DFT results

Within DFT (PBEsol), L21 FeCo2In (ε_[111] = +2%, uniaxial) is found to have a cell length a of 5.900 Å, a volumetric mass density of 9.334 g/cm³, a mean nearest-neighbour distance of 2.537 Å, a minimum distance from In to its nearest neighbors of 2.548 Å, a longest center-to-vertex distance in the In coordination polyhedron of 2.576 Å and a strain averaged over the two transverse directions of -0.558 %. Experiment gives unstrained FeCo2In (Fm-3m) a = 5.716 Å (diffraction).
Within DFT (PBE), intermetallic ZrCo4Ga4Al4 (space group No. 139) is found to have an enthalpy of formation of -0.44 eV/atom.
Within DFT (PBEsol), high quartz (SiO2) (+1% equibiaxial strain in (0001)) (remark: doubtful) is found to have a mh* (harmonic average over directions) of 2.442 m_e.
Within PET-OMat-S+D3(BJ) (machine-learned potential), the indium sulfide InS (space group No. 194) is found to have a frequency of the lowest Γ-point optical mode (negative values denote imaginary frequencies) of 21.33 cm^-1.
SiGe (space group Pm) was studied in PW91 (remark: doubtful), where its electron effective mass m* equals 0.13 m_e.
the indium telluride InTe (space group No. 140) was studied in DFT (PBEsol), where its enthalpy of formation equals -0.25 eV/atom. In the lab, InTe (I4/mcm) shows a formation enthalpy of -71.2 kJ/mol, or -0.369 eV/atom (298.15 K, direct synthesis in a calorimetric bomb).
Within DFT (PBE), ordered Ge1.5Si1.5N4 (space group No. 44) is found to have a cell length a of 5.680 Å, a unit-cell edge length b of 5.705 Å, a c-axis length of 8.053 Å, a volumetric mass density of 5.271 g/cm³ and a mean nearest-neighbour distance of 1.870 Å.
MnFe2Ni3 (space group P2/m) (-2.25% biaxial strain in the (001) plane, other dimensions held) was studied in SevenNet-l3i5 (machine-learned potential), where its E(ε) − E(0) equals 18.94 meV per atom and its mean biaxial stress (tension positive) equals -12.24 GPa.
ordered Zr0.5Ti0.5O2 (space group No. 31) (-2% equibiaxial strain in (001)) was studied in rigid-ion Morse (force field), where its E(ε) − E(0) equals 4.316 meV per atom and its mean biaxial stress (tension positive) equals -1.138 GPa.
intermetallic NbMn2 (space group No. 194) was studied in DFT (PBEsol), where its cell volume per atom equals 12.7 Å³/atom.
An isolated sheet of hafnium tantalum selenide Hf2TaSe6 (biaxially strained in plane by +3.2%) was studied in DFT (PBE), where its mean nearest-neighbour distance equals 2.664 Å, its thickness t measured between outermost atomic centres equals 3.135 Å, its minimum distance from Se to its nearest neighbors equals 2.635 Å and its longest center-to-vertex distance in the Se coordination polyhedron equals 2.718 Å.
the tungsten molybdenum oxide W2MoO9 (space group No. 65) (at 10 GPa) was studied in RPBE, where its cell volume per atom equals 14.7 Å³/atom.
Within DFT (PBEsol), an isolated sheet of Fe2AsCl is found to have a cell length a of 3.409 Å, a mean nearest-neighbour distance of 2.412 Å and a thickness t measured between outermost atomic centres of 3.418 Å.
Within DFT (PBE), MoSi2-type AlAu2 (remark: without LO-TO splitting) is found to have a highest Γ-point phonon frequency of 182 cm^-1.
Within DFT (PBEsol), face-centered cubic Ag is found to have a cell volume per atom of 16.6 Å³/atom. In the lab, Ag (Fm-3m) shows a volume of 17.06 Å³/atom (diffraction).
ε-Hf3N2 (+2% equibiaxial strain in (0001)) was studied in LDA (VWN)+SOC, where its calculated energy gap equals 0.00 eV.